DFT results

Compound, Symmetry, System, Functional, Remark, Result
Rb2Ba22Si8O39, P4/m, pH: 7, "a Pourbaix diagram (r2SCAN, with tabulated energies of ions and oxides)", -, Pourbaix decomposition energy at pH 7 and 1.23 V 0.54 eV atom⁻¹; proportion of atoms other than O and H forming aqueous or gaseous species at 1.23 V and pH 7 100 %; Pilling–Bedworth ratio for the O-containing solids formed at pH 7 and 1.23 V 0.0
ZnSi2CN2, P6_3mc, -, r2SCAN+rVV10, -, net magnetic moment μ 0.00 μB per atom
ScBO3, C2/c, "ion: Cu, by: interstitial, directions: 1", "a search for hops corrected in HSE06 (with a learned potential, which alone relaxed some or all structures)", here with no correction for the supercell's size, HSE06 diffusion barrier for interstitial copper along the most favourable path 1.80 eV
Ba6Pd3Au, P21/m, -, r2SCAN, -, calculated bandgap 0.00 eV
BaYbO2, R-3m, -, LDA, -, mass density 9.07 g/cm^3; energy relative to competing phases 20 meV/atom; density of states at the Fermi level 1.10 per eV per atom
W4BeB4, Cmcm, -, PBEsol, -, compression modulus 332 GPa
SrRu3O6, C2/m, -, r2SCAN, -, formation energy from the elements -1.46 eV atom⁻¹
Hf3Zr2Pb2B8, P-6m2, (0001) surface, r2SCAN, -, surface energy γ 0.24 J/m^2
NaSr7Ir4Nb4O24, R3, -, r2SCAN, -, formation energy from the elements -2.54 eV atom⁻¹
RbMo2O4F5, Pnma, (011) surface, r2SCAN+rVV10, about 0.5 eV more on a face of like energy; the crystal distorts in a learned potential, ionisation potential from a semi-local functional 7.48 eV; CBM depth below vacuum (semi-local functional) 4.00 eV
Os2FeSb, Fm-3m, elements: metals, r2SCAN, -, lowest antisite pair formation energy 0.28 eV
Mg3IrO6, R-3, -, r2SCAN, -, compression modulus 144 GPa
RuNb8O9, Pmmm, -, r2SCAN, -, mass density 7.39 g/cm^3; energy of cohesion 6.69 eV atom⁻¹; density of states at the Fermi level 0.40 per eV per atom
ScAlTiO5, Pnma, -, HSE06, -, volume per atom 11.3 Å³ per atom
Na2LiSn3N3, P31m, -, HSE06, -, calculated minimum direct band gap 2.41 eV
Ta36InSi17C18, Cm, (111) face, r2SCAN, -, surface energy γ 2.10 J/m^2